- Al4Ge4La3 (C2/m, #12): r2SCAN formation enthalpy -0.6 eV per atom
- H7O8P3U (P2_12_12_1, #19): r2SCAN formation enthalpy -1.5 eV per atom
- lead perrhenate (P31m, #157): r2SCAN formation enthalpy -1.7 eV per atom
- Pt2Si3 (P6_3/mmc, #194): r2SCAN formation enthalpy -0.5 eV per atom
- Gd5CuBi3 (P63/mcm): r2SCAN+rVV10 formation enthalpy -0.8 eV per atom
- Ti3NiIr2In2Ga (Amm2): r2SCAN formation enthalpy -0.6 eV per atom
- CePdGa6 (P4/mmm): r2SCAN formation enthalpy -0.6 eV per atom
- AgHgS (C2/m, #12): r2SCAN+rVV10 formation enthalpy -0.1 eV per atom
- Fe2Sn13 (P-1, #2): r2SCAN formation enthalpy 0.2 eV per atom
- Ir3NiRh3 (P6_3/m, #176): r2SCAN formation enthalpy 0.1 eV per atom
- AuCsI4O12 (P-1, #2): r2SCAN formation enthalpy -0.5 eV per atom
- CuF5PdRb (Imma, #74): r2SCAN formation enthalpy -2.0 eV per atom
- Zr2Pd3In (P-3m1): r2SCAN formation enthalpy -0.7 eV per atom
- AlFeMnRh (P-4m2, #115): r2SCAN formation enthalpy -0.4 eV per atom
- As2In2Mg (P6_3/mmc, #194): r2SCAN formation enthalpy -0.4 eV per atom
- Bi2Se3 (P21/m): r2SCAN+rVV10 formation enthalpy -0.4 eV per atom [observed: Bi2Se3 (R-3m): formation enthalpy = -139.6 kJ/mol (powder, 298 K, EMF of concentration cells)]
- AlMn3Pt4 (I4/mmm, #139): r2SCAN formation enthalpy -0.8 eV per atom
- HfPd14Zn (P4/mmm): r2SCAN formation enthalpy -0.3 eV per atom
- CSnV2 (R-3m, #166): r2SCAN formation enthalpy -0.4 eV per atom
- K2PbBr6 (P21/c): r2SCAN+rVV10 formation enthalpy -1.2 eV per atom
- Ag2MgO6Se2 (C2/m, #12): r2SCAN formation enthalpy -1.0 eV per atom
- AgBr4Fr2 (I4/mmm, #139): r2SCAN+rVV10 formation enthalpy -1.3 eV per atom
- Zr6MnAu (I4/mmm): r2SCAN formation enthalpy -0.1 eV per atom
- Cr3Rh2Ru (P4/mmm, #123): r2SCAN formation enthalpy 0.0 eV per atom
- C17H10N2O4 (P-1, #2): r2SCAN+rVV10 formation enthalpy -0.2 eV per atom
- K2BaI4 (C2/m): r2SCAN+rVV10 formation enthalpy -1.8 eV per atom
- La2Rh2Pd (Immm): r2SCAN formation enthalpy -0.8 eV per atom
- C11H15BO3 (P-1, #2): r2SCAN+rVV10 formation enthalpy -0.4 eV per atom
- NdPdScTe3 (P2_1/m, #11): r2SCAN+rVV10 formation enthalpy -1.4 eV per atom
- Ca2CoLa2 (P4/mmm, #123): r2SCAN formation enthalpy 0.0 eV per atom
- C14H19NO2 (P21): r2SCAN+rVV10 formation enthalpy -0.2 eV per atom
- AgKSe3U (Cmcm, #63): r2SCAN+rVV10 formation enthalpy -1.3 eV per atom